Computed values

When Mg2TeO5 [Cmcm] is calculated with HSEsol, the volume is 11.9 Å³/atom.
We ran AM05 on C4 Ge1 Mo1 W2 [P3m1] (-1% biaxial strain in the (11-20) plane) and found that its density of states within about 0.2 eV of the Fermi level is 0.527 states/eV per atom.
When W3Al [Pm-3n] is calculated with DFT-r2SCAN, the density of states within about 0.2 eV of the Fermi level is 0.390 states/eV per atom, the shear modulus (Hill average) is 154.5 GPa, the Young's modulus (Hill average) is 389.1 GPa, the elastic constant C11 is 547.4 GPa, the elastic constant C12 is 130.5 GPa and the elastic constant C44 is 126.2 GPa.
When F6 Na1 Os1 [R-3] is calculated with SevenNet-0 (machine-learned potential), the volume is 14.4 Å³/atom.
We ran DFT-HSE06 on ordered CuGaSe1.5S0.5 [C2] (at 4 GPa) and found that its calculated band gap is 1.77 eV. Experimentally, CuGaSe1.5S0.5 (alloy, I-42d) at ambient pressure has a band gap of 1.87 eV (experimental value quoted from Samanta).
When Sc4AsSb3 [Cmmm] is calculated with r2SCAN+SOC, the formation energy is -1.23 eV/atom.
We ran DFT-HSE06 on Mg2 Se4 Si1 [I-42m] and found that its formation energy is -1.02 eV/atom.
We ran PET-OMAD-S (machine-learned potential) on Cd2Zn2STe3 [Pmm2] and found that its lowest optical phonon at the zone centre (negative if imaginary) is 35.29 cm⁻¹, its mean lattice thermal conductivity at 300 K is 4.312 W/(m K) and its mean lattice thermal conductivity at 300 K with a single isotope of each element is 4.399 W/(m K).
When Ag1 Co1 Sc2 [P4/mmm] is calculated with SOGGA, the volume is 16.9 Å³/atom.
We ran PET-OMAD-S+D3(BJ) (machine-learned potential) on ordered K0.5Na0.5CuTe0.25Se0.75 [Cm] and found that its transverse speed of sound in a polycrystal is 2.398 km/s and its elastic Debye temperature is 287.7 K.
We ran DFT-r2SCAN on La2 Se1 Sn1 [P4/mmm] and found that its formation energy is -1.60 eV/atom.
When ordered Sr0.5Ca0.5BiO3 [R3] (-2.25% biaxial strain in the (10-10) plane) is calculated with DFT-r2SCAN, the lattice constant c is 14.22 Å, the density is 7.169 g/cm³, the mean distance to the nearest neighbour is 2.168 Å, the shortest distance from Sr to its first shell of neighbours is 2.467 Å, the longest distance from Sr to its first shell of neighbours is 2.811 Å and the strain normal to the (10-10) plane is 1.988 %.
We ran PET-MAD-S 1.6 (machine-learned potential) on Ge1 Si1 Sn1 Sr2 [Pm] and found that its bulk modulus is 37 GPa.
When Al1 Cu1 Ni1 Zr1 [F-43m] is calculated with HISS, the lowest optical phonon at the zone centre (negative if imaginary) is 120.3 cm⁻¹.
When Al1 Ca1 Pt2 Ti1 [I-4m2] is calculated with DFT-r2SCAN, the lattice constant a is 4.117 Å, the lattice constant c is 11.36 Å, the density is 8.710 g/cm³ and the mean distance to the nearest neighbour is 2.681 Å.
We ran r2SCAN-L on Rb2SnCl6 [P-3m1] and found that its volume is 28.2 Å³/atom. When Rb2SnCl6 (Fm-3m) is measured, the volume is 28.94 Å³/atom (diffraction).
When Ca1 La1 Pt1 Rh1 [Amm2] is calculated with DFT-HSE06, the formation energy is -0.90 eV/atom.
When Ti1 W2 [I4/mmm] is calculated with DFT-PBEsol, the phonon-limited resistivity at 300 K is 11.9 μΩ cm.
We ran TM on Mg1 Pb2 S1 Se2 [Imm2] (+1.5% uniaxial strain along [100]) and found that its volume is 25.2 Å³/atom.
When ordered Mg0.75Zn0.25O [Pmmm] (at 12 GPa) is calculated with PET-MAD-S 1.6 (machine-learned potential), the mean lattice thermal conductivity at 300 K is 31.58 W/(m K) and the mean lattice thermal conductivity at 300 K with a single isotope of each element is 33.55 W/(m K).
We ran DFT (LDA) on ordered LiGa0.5Al0.5O2 [I-4] and found that its elastic constant C33 is 156.2 GPa, its elastic constant C44 is 87.00 GPa, its Poisson's ratio (Hill average) is 0.292, its longitudinal speed of sound in a polycrystal is 6.951 km/s, its transverse speed of sound in a polycrystal is 3.764 km/s and its elastic Debye temperature is 578.7 K.
We ran DFT-HSE06 on Al1 Hf1 Ta1 [Ima2] and found that its formation energy is -0.27 eV/atom.
We ran SCAN+rVV10 on LiAlS2 [P-3m1] and found that its formation energy is -1.49 eV/atom.
When Ag1 Nd1 Ni4 [F-43m] is calculated with DFT-PBEsol, the lowest optical phonon at the zone centre (negative if imaginary) is 120.7 cm⁻¹.
When In2N [R-3m] (on the lattice of Sc2N) is calculated with SCAN+rVV10, the density of states within about 0.2 eV of the Fermi level is 0.252 states/eV per atom.
When Ni5AlAs [P4/mmm] is calculated with SevenNet-l3i5 (machine-learned potential), the elastic constant C44 is 80.03 GPa, the Poisson's ratio (Hill average) is 0.360, the longitudinal speed of sound in a polycrystal is 5.794 km/s, the transverse speed of sound in a polycrystal is 2.706 km/s and the elastic Debye temperature is 392.8 K.
When Cu1 Ga2 Li1 Se4 [I-42m] (+1% uniaxial strain along [100], other dimensions held) is calculated with DFT-PBEsol, the calculated band gap is 0.46 eV.
We ran DFT-HSE06 on Cd2 Hg1 Se1 Te2 [Cm] and found that its lattice constant a is 15.06 Å, its lattice constant b is 4.550 Å, its lattice constant c is 6.415 Å, its density is 6.340 g/cm³, its mean distance to the nearest neighbour is 2.727 Å and its β of the conventional cell is 115.2 °.
When Li1 Os1 Pb1 Ta1 [F-43m] is calculated with DFT-r2SCAN, the mean electron effective mass is 0.49 m_e.
When ordered Mg0.2Hg0.4Zn0.4Se [I-4m2] is calculated with DFT-PBEsol (remark: without LO-TO splitting), the highest zone-center phonon frequency is 310 cm-1.
When Al1 Fe1 Mn2 [F-43m] is calculated with PET-OMat-S (machine-learned potential), the volume is 11.7 Å³/atom.
When Mo1 Ta4 [C2/m] is calculated with optB86b-vdW, the density of states within about 0.2 eV of the Fermi level is 1.061 states/eV per atom.